3R graphite (carbon), pressurized to 4 GPa / optB88-vdW / volume 8.2 Å³ per atom [observed: C (R-3m) at ambient pressure: volume = 8.74 Å³/atom (diffraction)]
InPO4 in I-4 / SevenNet-0 (machine-learned potential) / volume 18.9 Å³ per atom [observed: InPO4 (Cmcm): volume = 11.75 Å³/atom (diffraction)]
BaCaO₂ (barium calcium oxide) in #194 / HSE / volume 16.9 Å³ per atom
CdS (cadmium sulfide) in No. 160 / Stillinger-Weber (force field) / volume 24.8 Å³ per atom [observed: CdS (F-43m): volume = 24.81 Å³/atom (diffraction)]
InAl4P3As2 in R3m, at 1.5 GPa / r²SCAN / volume 22.1 Å³ per atom
B3As2N in P3m1 / LDA / volume 11.0 Å³ per atom
intermetallic PdPtAuCu$_{2}$ in No. 8, pressurized to 10 GPa / r2SCAN+SOC / volume 13.5 Å³ per atom
Al$_{3}$P$_{2}$As in No. 44 / PET-MAD-S 1.6+D3(BJ) (machine-learned potential) / volume 21.0 Å³ per atom
Ta2Cu in P21/m / HSE / volume 16.1 Å³ per atom
YTaN$_{2}$O in No. 46 / r²SCAN / volume 12.4 Å³ per atom
Zr₈CuRuRh₂ in I4/mmm / HSE / volume 19.1 Å³ per atom
ZnGeN$_{2}$ (zinc germanium nitride) in No. 122 / GGA-PBEsol / volume 11.3 Å³ per atom [observed: ZnGeN2 (Pna21): volume = 11.40 Å³/atom (diffraction)]